Computed values

[HSE06@PBE] rhombohedral LiNbO3 (space group R3c, rhombohedral), +1% uniaxial strain along [1-100]: calculated smallest direct gap = 5.435 eV; vs measured: unstrained LiNbO3 (R3c): smallest direct gap 3.8 eV (single crystal, optical absorption)
[PBE0] BaSrTi2O6 (space group P4/mmm, tetragonal): calculated smallest direct gap = 4.238 eV; vs measured: BaSrTi2O6 (alloy, Pm-3m): smallest direct gap 3.96 eV (film, optical transmittance)
[r2SCAN meta-GGA] rhombohedral perovskite BiAlO3, +2% biaxial strain in the (0001) plane, other dimensions held: calculated smallest direct gap = 3.515 eV
[GGA-PBEsol] Ga5P4As (space group R3m, rhombohedral), -0.8% uniaxial strain along [1-100]: calculated smallest direct gap = 1.271 eV; vs measured: GaP0.8As0.2 (alloy, F-43m): smallest direct gap 2.44 eV (polycrystal, 1e+17 carriers per cm³, 300 K, electroreflectance)
[WC] As2Te3, isolated sheet, +1.5% uniaxial strain along a shortest lattice vector: calculated smallest direct gap = 0.811 eV
[GW (G0W0@PBE)] SnSi4C5 (space group P3m1, trigonal): calculated smallest direct gap = 3.050 eV
[GW (G0W0@PBEsol)] 2H-MoTe2: calculated smallest direct gap = 1.289 eV; vs measured: smallest direct gap 1.06 eV (spectroscopic ellipsometry)
[GW (G0W0@PBE)] GaBNP (space group P3m1), at 5 GPa: calculated smallest direct gap = 1.480 eV